Calculated properties

1. F6 Ni1 Sn2 (No. 147): LDA magnetic moment 0.22 μB/atom
2. scheelite-type CaMoO4 (No. 88): WC (remark: doubtful: it includes the strain energy of another functional's geometry) E_f -2.60 eV per atom; vs experimental value: formation enthalpy = -1546 kJ/mol (powellite, tetragonal, 298 K)
3. Ba1 O1 Se1 Zn1 (No. 63): PET-MAD-S 1.6+D3(BJ) (machine-learned potential) bulk modulus B0 61 GPa
4. MgZn3Se3Te (P3m1), +1% biaxial strain in the (11-20) plane: HSE (remark: without LO-TO splitting) maximum zone-center phonon frequency (no LO-TO splitting) 298 1/cm
5. MgSO4 (I-4): GGA-PBEsol lowest optical-branch frequency at the BZ center (negative for an imaginary mode) 82.06 1/cm
6. Al1 Au2 Zr1 (No. 194): HSE cell volume per atom 18.4 Å³ per atom
7. Co1 Re2 Sn3 (No. 65): GGA-PBEsol Debye characteristic temperature from elastic data 306.8 K
8. Na3As-type Na3Sb, at a pressure of 8 GPa: WC cell volume per atom 22.9 Å³ per atom; vs experimental value: Na3Sb (P63/mmc) at ambient pressure: volume = 29.48 Å³/atom (diffraction)
9. Ni1 Pt1 Ta6 (No. 200): MACE-MPA-0 (machine-learned potential) E_f -0.25 eV per atom
10. La2 Na1 S6 Ta1 (No. 14): LDA (remark: doubtful: it includes the strain energy of another functional's geometry) E_f -1.73 eV per atom
11. Al1 In2 N4 Sc1 (No. 65): rSCAN calculated electronic band gap 1.57 eV
12. Ag1 Sc1 Se2 (No. 113): PET-OMat-S (machine-learned potential) (remark: without LO-TO splitting) maximum zone-center phonon frequency (no LO-TO splitting) 217 1/cm
13. BaIn2Ga2 (I4/mmm), at 6 GPa: HSE DOS within ~0.2 eV of EF 0.175 states/eV per atom
14. Pb3 S4 Sn1 (No. 38), (001) in-plane biaxial strain of +0.8%: rVV10 lowest optical-branch frequency at the BZ center (negative for an imaginary mode) -53.46 1/cm
15. Br4 Cs1 In2 Na1 (No. 10): r2SCAN+SOC cell volume per atom 37.7 Å³ per atom
16. HfZrZnIn (I4/mmm): r²SCAN a-axis length 4.331 Å, lattice parameter c 16.90 Å, ρ_calc 9.429 g cm⁻³, average nearest-neighbor distance 2.927 Å, distance from indium to the closest atom in its first coordination shell 3.062 Å, longest center-to-vertex distance in the In coordination polyhedron 3.193 Å
17. Cu1 Sn1 Y1 (No. 186): r²SCAN ρ_calc 6.978 g cm⁻³, average nearest-neighbor distance 2.764 Å, a-axis length 4.512 Å, lattice parameter c 7.320 Å, avg. NN distance at the Y site (14 neighbors) 3.265 Å; vs experimental value: a = 4.513, c = 7.274 Å (powder and single-crystal XRD)
18. Ge2Sn3 (R3m), +3% biaxial strain in the (0001) plane: GGA-PBEsol (remark: without LO-TO splitting) maximum zone-center phonon frequency (no LO-TO splitting) 213 1/cm
19. CuAl4Si (R-3m), on the lattice of PtAl4Si: r²SCAN ρ × λ parallel to the c axis 18.89 10⁻¹⁶ Ω m²
20. Al1 Ni1 (No. 59): WC DOS within ~0.2 eV of EF 0.496 states/eV per atom, average vF 5.004 10⁵ m/s
21. Pd9AlIn2 (Immm), +1.6% biaxial strain in the (001) plane: HSEsol cell volume per atom 15.2 Å³ per atom
22. H2 S3 Se1 Y2 (No. 6): r2SCAN+D3(BJ) E_f -1.56 eV per atom
23. La2 N4 W1 (No. 70): GGA-PBEsol (remark: without LO-TO splitting) maximum zone-center phonon frequency (no LO-TO splitting) 899 1/cm
24. Ba2MgO3 (P-3m1): rigid-ion Morse (force field) lowest optical-branch frequency at the BZ center (negative for an imaginary mode) -60.49 1/cm